orthorhombic Ga4As3Sb (Pmm2, orthorhombic) was studied in DFT-HSE06, where its theoretical direct band gap equals 0.969 eV. When GaAs0.75Sb0.25 (alloy, F-43m) is measured, the band gap is 1.08 eV (film, 300 K, photoemission).
A sheet of Pb2SSe was studied in PBE0@PBE (remark: doubtful), where its ionization energy equals 4.84 eV.
Within PET-MAD-S 1.6 (machine-learned potential), cubic elemental potassium (Im-3m, cubic) is found to have an average volume per atom of 75.4 A^3/atom. In experiments on it, the volume is 72.23 Å³/atom (78 K, diffraction).
monoclinic Sb2Ni4O9 (P21, monoclinic) was studied in PBE+U, where its formation energy equals -1.17 eV atom⁻¹.
hexagonal close-packed elemental lithium (+1% uniaxial strain along [11-20]) was studied in optB88-vdW, where its average volume per atom equals 19.8 A^3/atom. In the lab, unstrained Li (P63/mmc) shows a volume of 21.34 Å³/atom (78 K, diffraction).
Within DFT (LDA), rhombohedral HgPbS2 (R-3m, rhombohedral) (at 6 GPa) is found to have an average volume per atom of 20.7 A^3/atom.
hexagonal VNbO4 (P-6m2, hexagonal) was studied in PBE+D3(BJ), where its D(E) averaged from about 0.2 eV below to about 0.2 eV above E_F equals 0.483 states/eV per atom and its maximum local spin moment equals 0.611 μB.
Within DFT-PBEsol, cubic FeNi (Pm-3m, cubic) is found to have an average volume per atom of 11.0 A^3/atom. In the lab, FeNi (P4/mmm) shows a volume of 11.49 Å³/atom (diffraction).